DFT results

Ru2Si (Fm-3m, cubic), at 12 GPa / r2SCAN (remark: without LO-TO splitting) / top optical phonon 435 cm⁻¹
ilmenite-type lithium niobate, +4.5% shear strain between [1-100] and [11-20] / r2SCAN (remark: without LO-TO splitting) / top optical phonon 791 cm⁻¹ [experiment: unstrained LiNbO3 (R-3): highest zone-centre phonon = 738 cm⁻¹ (powder, Raman scattering)]
AlBP2 (R3m), at 8 GPa / PBEsol (remark: without LO-TO splitting) / top optical phonon 741 cm⁻¹
HfLaN2 (R-3m, rhombohedral) / PET-OMAD-S (machine-learned potential) (remark: without LO-TO splitting) / top optical phonon 546 cm⁻¹
InAl3AsSb3 (Cm), at 1 GPa / PET-OMat-S (machine-learned potential) (remark: without LO-TO splitting) / top optical phonon 343 cm⁻¹
CaMn2P2 (P-3m1, trigonal), +1.5% uniaxial strain along [0001] / PBEsol (remark: without LO-TO splitting) / top optical phonon 405 cm⁻¹
silver gallium telluride (I-42d, tetragonal), +1.2% shear strain between [100] and [001] / PBEsol (remark: without LO-TO splitting) / top optical phonon 201 cm⁻¹
AuCuGaMg (F-43m, cubic) / SG4 (remark: without LO-TO splitting) / top optical phonon 269 cm⁻¹